cesium potassium mercury oxide (CsKHgO₂) (I4mm) / PBEsol / V/N: 25 Å³/atom
Ag-Cu-Al compound Ag₂Cu₃Al₃ (R32) / HSE06 / V/N: 15 Å³/atom
LiAgGeO₃ (P2₁2₁2₁) / r²SCAN / V/N: 12 Å³/atom
Co-Ni-Sn compound CoNiSn₂ (P3̄m1) / r²SCAN / V/N: 17 Å³/atom
ScSnIO₆ (P312) / PBEsol / V/N: 14 Å³/atom
Al₃GaC₂O₂ (Fmm2), -1.6% axial strain in the [010] direction / PBEsol / V/N: 11 Å³/atom
bcc tantalum / PBEsol / V/N: 18 Å³/atom; vs experimental value: volume = 18.01 Å³/atom (diffraction)
LiZnBO₃ (P1̄) / MACE-MPA-0+D3(BJ) (machine-learned potential) / V/N: 10 Å³/atom
W2HfSi2C5 (P3m1) / r²SCAN / V/N: 12 Å³/atom
Ca-Cu-Au-Ga compound Ca₂CuAuGa (Cm) / PBEsol / V/N: 21 Å³/atom
PbCdSn2Se4 (C2/m) / PBEsol / V/N: 26 Å³/atom
iridium rhodium silicide (IrRh₂Si₂) (C2/m) / HSE06 / V/N: 14 Å³/atom
MgCdSeS (Pmm2) / LDA / V/N: 20 Å³/atom
Sr-Ca-In-Sn compound SrCaIn₂Sn₈ (C2/m) / HSE06 / V/N: 29 Å³/atom
V4Mo3W (Fmmm) / PBEsol / V/N: 14 Å³/atom
Ba-Ca-Au-Ag compound BaCaAu₂Ag₂ (P3̄m1) / LDA / V/N: 24 Å³/atom